Simulation summary

When Heusler Pd2MnSn is calculated with DFT (PBEsol), the cell volume per atom is 15.8 Å3/atom. Experimentally, it has a volume of 16.25 Å³/atom (diffraction).
When chromic sulphate [R-3] is calculated with rev-vdW-DF2, the lattice parameter a is 8.129 Å and the cell parameter along the c axis is 22.101 Å. As measured, it has a = 8.124, c = 21.944 Å (diffraction).
When praseodymium scandium oxide [Pnma] is calculated with r²SCAN0 (remark: 4f levels left out), the calculated smallest direct gap is 7.26 eV. In the lab, PrScO3 (Pnma) shows a band gap of 4.74 eV.
We ran HSEsol on neodymium tetraboride [P4/mbm] and found that its cell volume per atom is 10.5 Å3/atom. Experimentally, NdB4 (P4/mbm) has a volume of 10.56 Å³/atom (diffraction).
When h-holmium manganite is calculated with DFT (PBEsol), the enthalpy of formation is -2.73 eV per atom.
When beta-manganous sulfide [F-43m] is calculated with r²SCAN+D3 (remark: without LO-TO splitting), the highest-frequency Γ mode without LO–TO splitting is 295 1/cm. Measurements on MnS (rock salt, Fm-3m) find a highest zone-centre phonon of 185 cm⁻¹ (infrared reflectance).
We ran PBE+D3 on tetragonal triuranium silicide and found that its spin moment per U atom is 0.00 Bohr magnetons.
When zinc monoxide (structure relaxed at the r²SCAN level) is calculated with an optimally tuned hybrid with spin-orbit coupling, the calculated smallest direct gap is 3.22 eV. Experiment gives it a band gap of 3.2 eV (300 K).
When DyCuGe [P63mc] is calculated with r²SCAN+rVV10, the cell volume per atom is 18.4 Å3/atom.
We ran B3LYP on rock-salt rubidium chloride [Fm-3m] and found that its optical permittivity ε_opt is 2.16. In experiments on it, the electronic permittivity is 2.2 (NaCl type, infrared reflectivity oscillator fit).
We ran r²SCAN+rVV10 on silver pyrovanadate [Pbca] and found that its E_coh is 4.76 eV per atom.
When Na2CdSnS4 [C2] is calculated with optB88-vdW, the cell volume per atom is 26.8 Å3/atom.
We ran B3LYP on B2 YAu [Pm-3m] and found that its enthalpy of formation is -0.99 eV per atom.
We ran B3LYP on calcite-type iron(III) borate (remark: without LO-TO splitting) and found that its highest-frequency Γ mode without LO–TO splitting is 1214 1/cm.
When NaCl-type barium monosulfide (r2SCAN+rVV10 optimized structure) is calculated with r²SCAN+rVV10 with independent particles and G0W0's gap, at long wavelengths, the refractive index (RI) is 2.02 and the optical anisotropy Δn is 0.000. Experiment gives it a refractive index of 2.16 (at 590 nm).
We ran HSE06 hybrid DFT on Tl2Hg3S4 [C2/c] (r2SCAN+rVV10 optimized structure) and found that its calculated smallest direct gap is 2.38 eV.
When CsInTe2 [C2/c] is calculated with revPBE+D3 (remark: it relaxed far from the starting structure), the enthalpy of formation is -0.65 eV per atom.
When B2 PdAl [Pm-3m] is calculated with B3LYP, the enthalpy of formation is -0.98 eV per atom. In the lab, PdAl (phase not stated) shows a formation enthalpy of -39 kcal/mol (298 K).
We ran DFT (PBE) on rock-salt europium sulphide and found that its longitudinal sound speed is 4.13 km s⁻¹, its shear sound velocity is 2.54 km s⁻¹ and its Debye temperature θD is 280 K. Measurements on it find a Debye temperature of 262 K (cubic).
We ran rVV10 on half-Heusler HfCoSb [F-43m] and found that its lattice parameter a is 6.110 Å. In experiments on it, a = 6.038 Å.
We ran MS2 on monticellite (calcium magnesium orthosilicate) and found that its lattice parameter a is 11.104 Å, its b is 6.360 Å and its cell parameter along the c axis is 4.808 Å. In experiments on CaMgSiO4 (Pnma), a = 11.105, b = 6.381, c = 4.821 Å (diffraction, on the paper's own axes).
We ran vdW-DF3-opt2 on body-centered cubic elemental lithium and found that its lattice parameter a is 3.417 Å. In experiments on it, a = 3.509 Å (bcc, 293 K).
When ammonium chloride [P-43m] is calculated with r²SCAN0, the lattice parameter a is 3.830 Å.
When pyrophanite (MnTiO3) [R-3] is calculated with revPBE+D3 (remark: D3 may have made this false; the highest polar mode's), the long-wavelength transverse optical (TO) phonon frequency is 638 1/cm.